First-principles data

## TaNbCo6 (space group P4/mmm)
DFT-PBEsol results
remark: without LO-TO splitting
top zone-centre optical mode: 269 1/cm

## orthorhombic Na2PdBr3Cl (space group Amm2, No. 38)
SevenNet-l3i5 (machine-learned potential) results
remark: without LO-TO splitting
top zone-centre optical mode: 294 1/cm

## trigonal ordered Ga0.5Al0.5P (space group P3m1, No. 156), under an applied pressure of 2 GPa
GFN1-xTB (tight binding) results
remark: without LO-TO splitting
top zone-centre optical mode: 412 1/cm

## trigonal GeSi2 (space group P-3m1, No. 164), uniaxially strained by -1.2% along [1-100]
GFN1-xTB (tight binding) results
remark: without LO-TO splitting
top zone-centre optical mode: 444 1/cm

## rhombohedral HfTa2WC4 (space group R3m, No. 160)
MACE-MPA-0 (machine-learned potential) results
remark: without LO-TO splitting
top zone-centre optical mode: 667 1/cm

## hexagonal TiMo3Se8 (space group P-6m2, No. 187)
optB88-vdW results
remark: without LO-TO splitting
top zone-centre optical mode: 328 1/cm

## InGaTe2, sheet
PET-OMat-S (machine-learned potential) results
remark: without LO-TO splitting
top zone-centre optical mode: 231 1/cm

## rhombohedral PtPd3Si4 (space group R3, No. 146)
MACE-MPA-0 (machine-learned potential) results
remark: without LO-TO splitting
top zone-centre optical mode: 257 1/cm

## rhombohedral ordered Ga0.5Al0.5Sb0.75As0.25 (space group R3m, No. 160)
DFT-PBE results
remark: without LO-TO splitting
top zone-centre optical mode: 341 1/cm

## 2H-WSe2 (space group P63/mmc), at 6 GPa
DFT (LDA) results
remark: without LO-TO splitting
top zone-centre optical mode: 321 1/cm
lab value: WSe2 (P63/mmc) at ambient pressure: highest zone-centre phonon = 310 cm⁻¹ (resonant Raman scattering)

## HgZnSe2 (space group P3m1)
PBE+D3(BJ) results
remark: without LO-TO splitting
top zone-centre optical mode: 209 1/cm

## FeSi-type RuSi, (001)-plane biaxial strain: -0.75%
DFT-PBEsol results
remark: without LO-TO splitting
top zone-centre optical mode: 450 1/cm

## B20 FeSi
DFT-PBE results
remark: without LO-TO splitting
top zone-centre optical mode: 464 1/cm
lab value: highest zone-centre phonon = 466 cm⁻¹ (cubic, single crystal, 20 K, infrared reflectivity with Kramers-Kronig analysis)

## rutile SnO2 (space group P42/mnm, No. 136), (001)-plane biaxial strain: +2%
DFT-PBE results
remark: without LO-TO splitting
top zone-centre optical mode: 675 1/cm
lab value: unstrained SnO2 (rutile, P42/mnm): highest zone-centre phonon = 779.5 cm⁻¹ (powder, 80 K, Raman spectroscopy)

## 2H-SiC, (0001)-plane biaxial strain: +1%
DFT-PBE results
remark: without LO-TO splitting
top zone-centre optical mode: 807 1/cm
lab value: unstrained SiC (3-layer polytype, F-43m): highest zone-centre phonon = 795 cm⁻¹ (Raman)

## tetragonal Mg5ZnSe6 (space group P4/mmm, No. 123)
MACE-MPA-0 (machine-learned potential) results
remark: without LO-TO splitting
top zone-centre optical mode: 271 1/cm

## tetragonal Ba2CoMoO6 (space group P4/mmm, No. 123)
MACE-MPA-0 (machine-learned potential) results
remark: without LO-TO splitting
top zone-centre optical mode: 639 1/cm

## trigonal ordered Sn1.5Ge0.5C (space group P3m1, No. 156)
PET-OMat-S (machine-learned potential) results
remark: without LO-TO splitting
top zone-centre optical mode: 531 1/cm

## anatase TiO2
DFT-PBEsol results
remark: without LO-TO splitting
top zone-centre optical mode: 620 1/cm
lab value: highest zone-centre phonon = 639 cm⁻¹ (anatase, powder, Raman)

## NaCl-type NaH
DFT-PBEsol results
remark: without LO-TO splitting
top zone-centre optical mode: 520 1/cm
lab value: highest zone-centre phonon = 500.3 cm⁻¹ (powder, zone-centre TO phonon)

## trigonal ordered W0.5Mo0.5N (space group P3m1, No. 156)
PET-OMAD-S (machine-learned potential) results
remark: without LO-TO splitting
top zone-centre optical mode: 633 1/cm

## trigonal ordered ZnS0.5Se0.5 (space group P3m1, No. 156)
CHGNet 0.3.0+D3(BJ) (machine-learned potential) results
remark: without LO-TO splitting
top zone-centre optical mode: 281 1/cm

## Cu3Au-type TaIr3
DFT (LDA) results
remark: without LO-TO splitting
top zone-centre optical mode: 187 1/cm

## tetragonal TiCoCuAl (space group P4mm, No. 99)
DFT-PBEsol results
remark: without LO-TO splitting
top zone-centre optical mode: 324 1/cm

## tetragonal ordered CdS0.4Se0.4Te0.2 (space group I-4m2, No. 119)
PBEsol+D3 results
remark: without LO-TO splitting
top zone-centre optical mode: 298 1/cm

## orthorhombic RbThCuS3 (space group Cmcm, No. 63)
DFT (r2SCAN) results
remark: without LO-TO splitting
top zone-centre optical mode: 340 1/cm

## VCoB2 (space group I-4m2)
SevenNet-l3i5 (machine-learned potential) results
remark: without LO-TO splitting
top zone-centre optical mode: 753 1/cm

## trigonal Al2NP (space group P3m1, No. 156)
DFT (LDA) results
remark: without LO-TO splitting
top zone-centre optical mode: 659 1/cm

## Ba2SnTiO6 (space group Fm-3m)
DFT-PBE results
remark: without LO-TO splitting
top zone-centre optical mode: 716 1/cm

## orthorhombic W4Cu3 (space group Fmm2, No. 42)
PET-OMat-S (machine-learned potential) results
remark: without LO-TO splitting
top zone-centre optical mode: 228 1/cm

## orthorhombic PdPtGeSi (space group Pmn21, No. 31)
PET-OMat-S (machine-learned potential) results
remark: without LO-TO splitting
top zone-centre optical mode: 377 1/cm

## trigonal YAl2N3 (space group P3m1, No. 156)
DFT-PBEsol results
remark: without LO-TO splitting
top zone-centre optical mode: 773 1/cm